Simulation summary

LiBeAs (P63/mmc), on the lattice of LiBeSb by PBEsol+D3 -> computed smallest valence-to-conduction band gap at the same k-point 1.655 eV
zinc-blende HgSe (F-43m), +3% biaxial strain in the (001) plane by DFT-r2SCAN (remark: without LO-TO splitting) -> highest optical phonon frequency at Γ 115 cm-1 [lab value: unstrained HgSe (F-43m): highest zone-centre phonon 132 cm⁻¹ (far-infrared reflectivity)]
thortveitite-type indium disilicate by DFT-PBE -> formation energy -2.25 eV/atom
hexagonal Co2NiCu (P-6m2, no. 187) by MACE-MPA-0 (machine-learned potential) -> min. optical phonon freq. at Γ (imag. as negative) 85.90 cm-1
trigonal MoSiC2 (P3m1, no. 156) by DFT-PBE -> lattice parameter a 3.126 angstrom, cell parameter along the c axis 11.05 angstrom, density 5.260 g/cm3, mean nearest-neighbor separation 1.941 angstrom
orthorhombic CoNiCu2 (Imm2, no. 44) by EAM (force field) -> compression modulus 133 GPa
body-centered cubic magnesium by DFT-PBEsol -> electronic DOS in a window of about ±0.2 eV centered on the Fermi energy 0.423 states/eV per atom, C11 36.61 GPa, C12 37.61 GPa, C44 32.27 GPa
tetragonal HfCoPdSi2 (I-4m2, no. 119) by MACE-MPA-0 (machine-learned potential) -> C44 74.93 GPa
CsP4F13 (I-4), -1.5% uniaxial strain along [001] by DFT-PBE -> V/N 18.8 Å^3/atom
Ba2ZrSnO6 (P4/mmm) by WC -> computed smallest valence-to-conduction band gap at the same k-point 3.596 eV [lab value: BaZr0.5Sn0.5O3 (alloy, Pm-3m): band gap 4.2 eV (UV-vis diffuse reflectance at room temperature)]
hexagonal AlCd2InO5 (P63/mmc, no. 194) by DFT-r2SCAN -> density 6.013 g/cm3, mean nearest-neighbor separation 2.111 angstrom, lattice parameter a 3.409 angstrom, cell parameter along the c axis 24.51 angstrom, mean distance between the aluminum site and the 6 closest atoms 2.137 angstrom
tetragonal Sr2HfSnO6 (P4/mmm, no. 123) by DFT-PBEsol -> C33 342.9 GPa, C44 83.14 GPa
W2Se3Te, sheet, -3% uniaxial strain in its plane, at right angles to a shortest lattice vector by HSE06@PBE -> computed energy gap 1.93 eV
rhombohedral germanium monosulfide (R3m, no. 160) by DFT-PBE -> C33 36.68 GPa, C44 36.05 GPa, Voigt-Reuss-Hill Poisson ratio ν_VRH 0.214, v_L (polycrystal) 4.294 km s⁻¹, S-wave velocity of the polycrystalline material 2.590 km s⁻¹, Debye characteristic temperature from elastic data 308.8 K
BaTiO3 (Amm2), +2% biaxial strain in the (100) plane by PET-OMAD-S (machine-learned potential) -> E_strain 4.379 meV/atom, direction-averaged in-plane stress σ_ip (positive for tension) 2.570 GPa
trigonal PdInSn (P3m1, no. 156) by PET-OMat-S (machine-learned potential) -> G_Hill 22.40 GPa, Young's modulus (Voigt–Reuss–Hill average) 60.17 GPa, C11 92.49 GPa, C12 57.49 GPa, C13 31.98 GPa, C33 150.8 GPa
Pt4GeSi (P-6m2) by DFT-PBE -> electronic DOS in a window of about ±0.2 eV centered on the Fermi energy 0.447 states/eV per atom
tetragonal CaSrO4 (I422, no. 97) by MACE-MPA-0 (machine-learned potential) -> formation energy -1.95 eV/atom
LiLu4GaS8 (F-43m) by PET-OMat-S (machine-learned potential) -> G_Hill 25.26 GPa, Young's modulus (Voigt–Reuss–Hill average) 65.81 GPa, C11 84.59 GPa, C12 41.06 GPa, C44 27.90 GPa
monoclinic Ba4VTaO8 (C2/m, no. 12) by PBE+U -> formation energy -3.14 eV/atom
cubic Ti4Co7Ge6 (Im-3m, no. 229) by DFT-PBEsol -> formation energy -0.57 eV/atom
tetragonal HZO (P-4m2, no. 115), -1.5% strain along the [001] axis, no transverse cell relaxation by DFT-PBE -> E_strain 2.455 meV/atom, σ_uniaxial (tensile > 0) -4.457 GPa
trigonal CuNiAl3 (P3m1, no. 156) by DFT-PBE -> formation energy -0.43 eV/atom
tetragonal SrZrPd4Si4 (P4mm, no. 99) by DFT-PBEsol -> electronic DOS in a window of about ±0.2 eV centered on the Fermi energy 0.533 states/eV per atom